DFT results

monoclinic YLuTa₂O₈ (P2, No. 3), -1.2% biaxial strain in the (010) plane by DFT-PBEsol -> volume per atom 11.8 A^3/atom
rock-salt germanium monosulfide (Fm3̄m, No. 225) by MS2 -> volume per atom 19.5 A^3/atom; vs expt.: GeS (Pnma): volume 20.48 Å³/atom (diffraction)
monoclinic TiWO₅ (Pm, No. 6) by DFT-PBEsol -> volume per atom 12.9 A^3/atom
full-Heusler Co₂FeAl, +1.5% uniaxial strain along [001] by DFT-PBE -> volume per atom 11.7 A^3/atom
monoclinic FeNiO₂ (C2/m, No. 12), -1% biaxial strain in the (100) plane by DFT-PBE -> volume per atom 9.5 A^3/atom
rhombohedral Na₂ClBr (R3̄m, No. 166) by DFT-PBEsol -> volume per atom 24.1 A^3/atom
orthorhombic Ta₂Mo₃Co₃ (Amm2, No. 38), at 2.5 GPa by PET-OMat-S (machine-learned potential) -> volume per atom 14.4 A^3/atom
monoclinic HfNiGe₂Si₂ (C2, No. 5) by PET-OMat-S (machine-learned potential) -> volume per atom 15.7 A^3/atom
beta-germanium nitride (P6₃/m, No. 176) by DFT-PBE -> volume per atom 12.9 A^3/atom
trigonal Hg₂SSe (P3m1, No. 156), -3% biaxial strain in the (0001) plane by DFT (LDA) -> volume per atom 25.5 A^3/atom
hexagonal FeB₃N₄ (P6̄m2, No. 187), at 1.5 GPa by GFN1-xTB (tight binding) -> volume per atom 9.6 A^3/atom
orthorhombic Ba₂ZnSb₂ (Ibam, No. 72), -0.5% biaxial strain in the (001) plane by DFT-PBE -> volume per atom 35.7 A^3/atom; vs expt.: unstrained Ba2ZnSb2 (Ibam): volume 35.37 Å³/atom (200 K, diffraction)
MgZnO2 (Pmn21), -0.8% biaxial strain in the (001) plane by rigid-ion Morse (force field) -> volume per atom 11.8 A^3/atom
Ca2ZnO3 (Immm), +3.6% biaxial strain in the (001) plane by DFT-PBE -> volume per atom 13.5 A^3/atom
tetragonal Ca₂AgGe (P4/mmm, No. 123) by SevenNet-l3i5 (machine-learned potential) -> volume per atom 24.9 A^3/atom
Ba2SnTiO6 (Fm-3m) by rSCAN -> volume per atom 13.4 A^3/atom
tetragonal Cr₂Tl (I4/mmm, No. 139), -3% biaxial strain in the (001) plane by DFT-PBEsol -> volume per atom 14.5 A^3/atom
rhombohedral HfCr₄C₅ (R3̄m, No. 166) by PET-OMat-S (machine-learned potential) -> volume per atom 9.2 A^3/atom
Sc3CoC4 (Immm), +1.5% biaxial strain in the (001) plane by DFT-PBEsol -> volume per atom 11.1 A^3/atom; vs expt.: unstrained Sc3CoC4 (Immm): volume 11.11 Å³/atom (293 K, diffraction)
rhombohedral WMo (R3, No. 146) by DFT-r2SCAN -> volume per atom 16.1 A^3/atom
tetragonal Ni₄Ge₈Si (I4₁/a, No. 88) by DFT-PBE -> volume per atom 16.6 A^3/atom
trigonal CrWN₂ (P3̄m1, No. 164), +2% uniaxial strain along [0001] by SevenNet-l3i5 (machine-learned potential) -> volume per atom 9.3 A^3/atom
cubic potassium bismuthide, +2% uniaxial strain along [110] by DFT-PBEsol -> volume per atom 39.4 A^3/atom; vs expt.: unstrained K3Bi (P63/mmc): volume 45.17 Å³/atom (diffraction)
Gd6Pt13Al4 (Im-3m) by PBE+U -> volume per atom 19.2 A^3/atom